Calculated properties

As measured, CrSi2 (P6422) has a volume of 12.02 Å³/atom (diffraction). PBE gives CrSi₂ (chromium silicide) (I4/mmm, tetragonal) a V/N of 12 Å³ per atom.

PET-MAD, by classical dynamics gives CaAl2O4 (P21/m) (element: Ca, temperature: 800, vacancies: 2) (remark: an upper limit) a log₁₀ D_tr of Ca (or upper bound) at 800 K for a vacancy fraction of 2% on its sublattice (universal-potential MD) of -6.92 cm²/s and a log₁₀ σ_Ca (ionic, 800 K, 2% of Ca sites vacant, universal-potential MD, value or upper limit) of -1.86 S/cm.

r2SCAN+rVV10 predicts that LiCuIn₂Se₄ (lithium copper indium selenide) (I-4, tetragonal) has an enthalpy of formation of -0.8 eV per atom.

r2SCAN gives the Li-Mg-Hf-Pd compound LiMgHfPd (F-43m, cubic) a ρ of 7.76 g/cm^3, an energy above the convex hull of competing phases of 120 meV per atom, a cohesive energy per atom of 3.76 eV per atom and a Fermi-level density of states of 0.54 per eV per atom.

Experimentally, SSeZr (alloy, P-3m1) has a band gap of 1.32 eV (optical absorption). r2SCAN+rVV10 gives SSeZr (P2/m, monoclinic) a theoretical VBM–CBM gap of 0.7 eV.

r2SCAN gives LaPdSi₃ (lanthanum palladium silicide) (I4mm, tetragonal) (species: O2) a negative of the reaction energy for O₂ uptake of 9.73 eV per molecule and a relative mass taken up as O₂ in the first step of 4.0 %.

VASP (PBE, k-mesh) gives the neutral OV center in 3C-SiC a Stark dipole moment along z of -1.16 D.

r2SCAN+rVV10 gives O₄SSc₄Se (Pmmn, orthorhombic) a ρ of 4.27 g/cm^3, an energy above the convex hull of competing phases of 5 meV per atom and a cohesive energy per atom of 6.74 eV per atom.

r2SCAN gives La2SF4 (R-3m) a ρ of 5.65 g/cm^3 and a cohesive energy per atom of 6.11 eV per atom.

r2SCAN predicts that the Y-Mg-Ni-Ag compound Y₃MgNi₂Ag (Pmmn, orthorhombic) (remark: the magnetic order is undecided) has a maximum on-site magnetic moment of 0.26 μB, a saturation magnetization of 0.05 T, a magnitude of the spin polarisation of the Fermi-level density of states of 8 % and an energy gain of the FM state over the most stable alternative spin configuration of 1 meV per magnetic atom.

PBEsol predicts that MgZn2CdSe4 on Ga3InAs4 at +0.4% strain, cation first has a magnitude of the barrier strain of 0.540 %.

GW (G0W0@r2SCAN) predicts that AlBrO (Pmmn, orthorhombic) has a theoretical VBM–CBM gap of 7.0 eV.

r2SCAN gives the Tb-Pt-In compound TbPtIn (P-62m, hexagonal) a ρ of 11.93 g/cm^3, an energy above the convex hull of competing phases of -70 meV per atom and a Fermi-level density of states of 0.75 per eV per atom.

r2SCAN+rVV10 predicts that the (10-11) facet of Na₂Cd₃Cl₈ (sodium cadmium chloride) (R-3m, rhombohedral) has an E_surf of 0.3 J m-2.

r2SCAN predicts that HNb₈P₈S₈ (Cmmm, orthorhombic) (NSP calculation) has an enthalpy of formation of -0.8 eV per atom.

Our DFT code (r2SCAN) gives AlSb with 30% GaSb, doped with 10^18.5 cm⁻³ Zn, grown at 520 °C with anion share 0.5 a log10 hole carrier concentration (cm-3) of 18.50 and a μ − μ_sat of -0.627 eV.

Experiment gives HfSiTe (P4/nmm) a volume of 21.84 Å³/atom (diffraction). PBE predicts that HfSiTe (Cmcm, orthorhombic) has a V/N of 25 Å³ per atom.

r2SCAN+rVV10 predicts that the La-Os-Zn compound La₂OsZn (Fm-3m, cubic) has a theoretical VBM–CBM gap of 0.0 eV.

Experiment gives LiAlO2 (phase not stated) a density of 2.55 g/cm³. r2SCAN predicts that LiAlO₂ (lithium aluminum oxide) (P6₃mc, hexagonal) has a ρ of 3.38 g/cm^3 and a cohesive energy per atom of 5.64 eV per atom.

r2SCAN predicts that YNiP (yttrium nickel phosphide) (I4₁md, tetragonal) has a net magnetic moment μ of 0.0 μ_B/atom.

r2SCAN gives GeMg₂Pt₂Si (P2₁/m, monoclinic) a ρ of 9.04 g/cm^3, an energy above the convex hull of competing phases of 26 meV per atom, a cohesive energy per atom of 4.59 eV per atom and a Fermi-level density of states of 0.29 per eV per atom.

r2SCAN gives the (001) surface of ThAs2 (P4/nmm) a work function φ of 5.2 eV.

Our DFT code (PBEsol) gives Si: the Si(001) surface with 1 Cl, 1 Ge and 3 Si added, structure 952b91 a relative energy (starting structure = 0) of -0.64 eV.

r2SCAN+rVV10 gives a (0001)-oriented beta-INZr surface an E_vac − E_VBM of 5.4 eV.

r2SCAN predicts that BiCl₂LuO₂ (P4mm, tetragonal) has an enthalpy of formation of -2.4 eV per atom.

r2SCAN predicts that the Sc-Be compound ScBe₂ (P6/mmm, hexagonal) has a V/N of 14 Å³ per atom.

optB86b-vdW predicts that CuCdI3 (P-3m1) has a ρ of 5.78 g/cm^3 and an energy above the convex hull of competing phases of 11 meV per atom.

r2SCAN+U predicts that CuCrVO₇ (copper chromium vanadium oxide) (P1, triclinic) has an enthalpy of formation of -1.5 eV per atom.

HSE (32% exact exchange) gives the C dopant in Al₁₇Ga₂₉B₂N₄₈ under an applied strain of −1.5% an energy above the strain-free binary end members of 105 meV per cation.

r2SCAN predicts that the Co-Ga-Sn compound Co₂GaSn₂ (P-3m1, trigonal) (NSP calculation) has a shear modulus G of 62 GPa and a Young's modulus (Y) of 161 GPa.

r2SCAN gives TlPb2O2Cl3 (C2/m) an electronic dielectric permittivity ε_el (r2SCAN meta-GGA) of 4.84.

PBE gives the Zr-Mo-Re compound Zr₂Mo₃Re (R-3m, rhombohedral) a V/N of 18 Å³ per atom.